First-principles data

When LuCrO3 in Pnma (at 3 GPa) is calculated with PBEsol (remark: not the ground state; without LO-TO splitting), the maximum zone-center phonon frequency (no LO-TO splitting) is 661 1/cm. When Ge3C in Cm is calculated with GFN1-xTB (tight binding), the V/N is 18.3 Å3/atom. We ran PBEsol on In3Ga2N4As in Imm2 and found that its V/N is 15.7 Å3/atom. When NbVCN in R3m (ε_biax = -2.4% in the (0001) plane) is calculated with r2SCAN, the theoretical energy band gap is 0.00 eV. We ran HSE06+D3(BJ) on elpasolite YLiCs2Cl6 in Fm-3m and found that its theoretical energy band gap is 6.38 eV. Measurements on it find a band gap of 7.5 eV (estimate from optical spectroscopy). We ran PBEsol on SnSi3O8 in C2 (ε_biax = -2.4% in the (001) plane) and found that its V/N is 14.9 Å3/atom. We ran PBE on MgZn4CdO6 in P3m1 (+0.8% biaxial strain in the (0001) plane) and found that its theoretical minimum direct energy gap is 0.452 eV. When ReWS6 in P4/mmm is calculated with PET-MAD-S 1.6 (machine-learned potential), the E_f is 0.02 eV atom⁻¹.